First-principles data

| Formula | Symmetry | Case | Method | Remark | Result | experimental value |
|---|---|---|---|---|---|---|
| orthorhombic GeBi2S2Te2 | Imm2, No. 44 | at 4 GPa | r²SCAN+rVV10+SOC | - | cell volume per atom 27.3 Å³/atom | - |
| monoclinic Rb2PdHg2Cl8 | C2/m, No. 12 | - | r2SCAN meta-GGA | doubtful | electron effective mass m* 1.85 m_e | - |
| orthorhombic TiMnIrPt | Pmmm, No. 47 | - | PBEsol+DMFT | - | highest long-lived on-site d-electron moment in the paramagnetic (PM) phase 2.908 μ_B; highest instantaneous on-site magnetic moment of the d electrons 3.241 μ_B | - |
| monoclinic GePb5C2 | Pm, No. 6 | - | BEEF-vdW | doubtful: the k-mesh, or the interpolation on it, may be too coarse | density of states N(E) averaged over approximately E_F ± 0.2 eV 0.406 states/eV per atom | - |
| rhombohedral In2Ni3As | R-3m, No. 166 | - | r2SCAN meta-GGA | - | cell volume per atom 14.7 Å³/atom | - |
| trigonal Au4CuIn5 | P3m1, No. 156 | - | PET-OMat-S (machine-learned potential) | without LO-TO splitting | highest optical phonon frequency at Γ 179 cm-1 | - |
| monoclinic RbCrS2 | C2/c, No. 15 | - | r2SCAN meta-GGA | - | cell volume per atom 27.9 Å³/atom | - |
| YPdAu4 | R3m | - | HSE06 hybrid DFT | - | density of states N(E) averaged over approximately E_F ± 0.2 eV 0.428 states/eV per atom | - |
| tetragonal MgSc2Ir | P4/mmm, No. 123 | - | vdW-DF-C09 | - | density of states N(E) averaged over approximately E_F ± 0.2 eV 0.612 states/eV per atom; mean magnitude of the group velocity on the Fermi surface 3.913 10⁵ m/s | - |
| LaIn2 | P6/mmm | on the lattice of GdIn2 | DFT (PBEsol) | - | ⟨d_NN⟩ 3.022 Å; ⟨d_NN⟩ (La site, 14-fold coordination) 3.371 Å | - |
| monoclinic HfSnS4 | C2/m, No. 12 | - | r²SCAN+D3(BJ) | - | ΔH_f -1.18 eV per atom | - |
| tetragonal SrPd2Si2 | P4/nmm, No. 129 | - | DFT (PBEsol) | - | cell volume per atom 18.1 Å³/atom | - |
| orthorhombic Cu2HgPbS2Te2 | Fmm2, No. 42 | - | r2SCAN meta-GGA | - | cell volume per atom 26.5 Å³/atom | - |
| melonite (nickel ditelluride) | - | - | r²SCAN+rVV10 | - | cell volume per atom 22.6 Å³/atom | volume = 22.94 Å³/atom (diffraction) |
| CrBiS4 | - | 2D sheet | HSE06 hybrid DFT | - | total magnetic moment per atom 0.42 μB per atom | - |
| orthorhombic ScPdGa | Pnma, No. 62 | - | r2SCAN meta-GGA | - | density of states N(E) averaged over approximately E_F ± 0.4 eV 0.491 states/eV per atom | - |